First-principles data

Q: What does DFT-PBEsol give for 312 MAX phase Ti3C2Ge?
A: The volume is 12 Å³ per atom.

Task: estimate the DFT-PBEsol result for BST50 in Fm-3m, no. 225 (remark: doubtful).
Answer: hole mass (harmonic mean over directions) 1.126 m_e

Task: estimate the rev-vdW-DF2 result for Al4NAsSb2 in R3m, no. 160.
Answer: density of states within about 0.2 eV of the Fermi level 0.166 states/eV per atom

Task: estimate the DFT (r2SCAN) result for In2GeSiO7 in Cm, no. 8 (remark: without LO-TO splitting).
Answer: highest zone-center phonon frequency 1095 cm⁻¹

Q: What does MEAM (force field) give for Fe2Co3Ni3 in P-4m2, no. 115 (shear strain of +3% between the [110] and [001] directions)?
A: The energy relative to the unstrained cell is 3.172 meV/atom and the shear stress is 3.002 GPa.

Experiment gives RuGa (Pm-3m) a volume of 13.64 Å³/atom (diffraction).
Q: What does revPBE give for B2 RuGa in Pm-3m, no. 221?
A: The volume is 14 Å³ per atom.

Task: estimate the DFT-PBEsol result for Al2AsP in P3m1.
Answer: lowest optical phonon at the zone centre (negative if imaginary) 82.52 cm⁻¹

Q: What does SevenNet-0 (machine-learned potential) give for KCaBi in P4/nmm, no. 129?
A: The lowest optical phonon at the zone centre (negative if imaginary) is 41.15 cm⁻¹.

Task: estimate the DFT-PBEsol result for Ga2ZnSnO6 in P-6m2, no. 187.
Answer: formation energy -1.4 eV per atom

Q: What does DFT (LDA) give for TaVC2 in P4/mmm?
A: The density of states within about 0.2 eV of the Fermi level is 0.511 states/eV per atom and the mean Fermi velocity is 5.112 10⁵ m/s.

Q: What does revTPSS give for MnPtSn in P42/mmc, no. 131 (remark: doubtful: it includes the strain energy of another functional's geometry)?
A: The formation energy is -0.2 eV per atom.

Q: What does GFN1-xTB (tight binding) give for SnSi5C4Ge2 in Pmm2 (remark: doubtful: so small a gap may close between the k-points)?
A: The calculated band gap is 0.0 eV.

Task: estimate the RPBE result for B2 ScPt in Pm-3m (remark: doubtful).
Answer: density of states within about 0.2 eV of the Fermi level 0.570 states/eV per atom and mean Fermi velocity 7.776 10⁵ m/s

Q: What does HSE06@PBE give for BaAl2HfO6 in P4/mmm, no. 123?
A: The calculated band gap is 3.9 eV.

In the lab, unstrained NiO (Fm-3m) shows an ordered moment of 1.81 μB (single crystal, for Ni, form factor extrapolated to Q = 0, neutron diffraction).
Q: What does DFT-PBE give for nickel(II) oxide in P42/mnm, no. 136 (cell parameters taken from ZnO)?
A: The density of states within about 0.2 eV of the Fermi level is 0.870 states/eV per atom, the spin polarisation near the Fermi level is -80.65 % and the largest spin moment on one atom is 1.520 μB.

Q: What does DFT (r2SCAN) give for NiZnSn2 in P-3m1, no. 164 (at a pressure of 5 GPa)?
A: The volume is 18 Å³ per atom.

Q: What does MACE-MPA-0+D3(BJ) (machine-learned potential) give for ordered HgSe0.4Te0.6 in Cm, no. 8?
A: The formation energy is -0.1 eV per atom.

Task: estimate the GLLB-SC result for HfGe2SiO8 in Cmmm.
Answer: mean electron effective mass 0.37 electron masses

Task: estimate the DFT (LDA) result for NaSbTe2 in R-3m (+3.6% uniaxial strain along [0001], other dimensions held).
Answer: energy relative to the unstrained cell 4.716 meV/atom and uniaxial stress, positive in tension 1.469 GPa

Task: estimate the DFT (LDA) result for TiZrS4 in P3m1.
Answer: lowest optical phonon at the zone centre (negative if imaginary) -76.87 cm⁻¹

Q: What does vdW-DF-C09 give for GaAlO3 in Cm, no. 8?
A: The hole mass (harmonic mean over directions) is 4.044 m_e.

Q: What does DFT-PBEsol give for ordered Al0.75In0.25N in Pmmm, no. 47?
A: The volume is 9 Å³ per atom.

Q: What does DFT-PBEsol give for a sheet of MoReSe4 (-1.5% biaxial strain in its plane)?
A: The mean distance to the nearest neighbour is 2.502 Å, the height between the outermost atoms is 3.630 Å, the shortest distance from Se to its first shell of neighbours is 2.486 Å and the longest distance from Se to its first shell of neighbours is 2.565 Å.

Q: What does HSE06@PBE give for a free-standing 2D crystal of tin disulfide (cell parameters taken from PtS2)?
A: The calculated band gap is 2.3 eV.